DFT results

At the G₀W₀@r2SCAN level, Sr3Mg3Sb4 (I-43d) (start: r²SCAN) shows a minimum over k of Ec(k) − Ev(k) in r2SCAN-based G0W0 of 1.62 eV and an energy difference between the lowest direct and fundamental quasiparticle gaps (G₀W₀, r²SCAN starting point) of 0.07 eV. According to r²SCAN, Mo6Ni3GeN2 (C2) has a ρ of 9.54 g cm⁻³, an energy relative to competing phases of 48 meV atom⁻¹, a cohesive energy of 5.34 eV/atom and a DOS(EF) of 0.52 per eV per atom. At the r²SCAN level, V4HgC2 (P-3m1) shows a ρ of 8.34 g cm⁻³, an energy relative to competing phases of 70 meV atom⁻¹, a cohesive energy of 5.33 eV/atom and a DOS(EF) of 0.59 per eV per atom. According to HSE, RbPt3In5Ga (R-3m) has a computed band gap of 0.0 eV. At the r2SCAN+rVV10 level, CsY3Zr5N9 (P63mc) shows a heat of formation of -1.9 eV/atom. According to r²SCAN, Ag3CrF6 (R-3) has a shear modulus of elasticity of 12 GPa and a Young's modulus E of 34 GPa. According to r2SCAN+D4, Zr2N2Te (P21/m) has a shear modulus of elasticity of 37 GPa and a Young's modulus E of 99 GPa. According to a hybrid's calculation of manganese's light (HSE06 ΔSCF on r2SCAN+U's structure, scaled to measurement), MgAlO(BO3) (Pmc21) has a Mn²⁺ emission energy of 1.44 eV. At the r2SCAN+U level, a neutral oxygen monovacancy in CaY2Co2Si3O12 (I41/acd) shows a change in net magnetic moment per vacancy of 0.00 μB. At the r2SCAN+U level, RaMnO3 (P63/mmc) shows a surface energy weighted by Wulff facet area fractions of 0.80 J m⁻², a Wulff area fraction of the main facet family of 68 %, an equilibrium crystal shape (ECS) flatness of 1, an elongation of the equilibrium morphology of 2.1, a degree of sphericity of the equilibrium crystal habit of 0.86 and a nanoparticle formation energy (size 5 nm) of -2.387 eV/atom. According to r²SCAN, β′-AuZn(110) has a vacuum work function of 4.8 eV. According to PBE0, B2O3 (Pbcn) has a computed minimum direct energy gap of 11.58 eV, a ρ of 3.10 g cm⁻³ and an energy relative to competing phases of 25 meV atom⁻¹. In the lab, B2O3 (amorphous) shows a density of 1.843 g/cm³.